Simulation summary

La2AuGe (space group Amm2), on the lattice of La2RhGe by HISS -> density of states N(E) averaged over approximately EF ± 0.2 eV 0.537 states/eV per atom, average vF 4.247 10⁵ m/s
S3SeSnZn2 (space group Cm) by HSE06 -> heat of formation -0.7 eV/atom
copper gallium diselenide (CuGaSe2) (space group Pm), P = 0.5 GPa by rVV10 -> cell volume per atom 22 Å^3/atom [experiment: CuGaSe2 (I-42d) at ambient pressure: volume 21.76 Å³/atom (293 K, diffraction)]
Be2SSe (space group I-42d), P = 5 GPa by HSE06+BSE -> 589 nm refractive index with excitonic contributions included 2.489
PbO (space group Pnma), -3% biaxial strain in the (100) plane, other dimensions held by r2SCANh -> calculated E_gap 2.5 eV [experiment: unstrained PbO (α-PbO litharge, tetragonal, P4/nmm): band gap 1.92 eV]
KLaTe2 (space group R3m) by PBE0 -> calculated E_gap 3.0 eV
InGa3SbAs3 (space group Amm2), at 0.5 GPa by r2SCAN+D3(BJ) -> cell volume per atom 25 Å^3/atom
O8Si2TiZr (space group Imm2) by PBEsol -> lowest q = 0 optical phonon frequency ν_opt (minus sign if imaginary) -217.2 1/cm
post-perovskite MgGeO3 (space group Cmcm) by r²SCAN -> ρ 5.294 g/cm³, mean NN distance 1.930 Å, a-axis length 2.810 Å, unit-cell parameter b 9.335 Å, lattice parameter c 6.931 Å, average bond length from Ge to its 6 closest atoms 1.908 Å [experiment: MgGeO3 (ilmenite, R-3): density 4.97 g/cm³]
MgZn4Se4Te (space group Imm2) by WC -> cell volume per atom 25 Å^3/atom
BaScMg2In2 (space group P-3m1) by LDA -> calculated E_gap 0.0 eV
Ta2Pb (space group I4/mmm), -2.4% biaxial strain in the (110) plane by PBEsol+SOC -> density of states N(E) averaged over approximately EF ± 0.2 eV 0.414 states/eV per atom, average vF 4.534 10⁵ m/s
KScSeTe (space group R3m) by r²SCAN -> hole effective mass mh* harmonically averaged over directions 0.358 m_0
F2NiO2 (space group P-1) by DD-r2SCANH -> calculated smallest valence-to-conduction band gap at the same k-point 2.365 eV
Sc6RhP2 (space group P-62m) by PET-OMat-S (machine-learned potential) -> lowest q = 0 optical phonon frequency ν_opt (minus sign if imaginary) 55.42 1/cm
LaLuS2 (space group R-3m) by HSE06 (remark: without LO-TO splitting) -> highest Γ-point phonon frequency 293 1/cm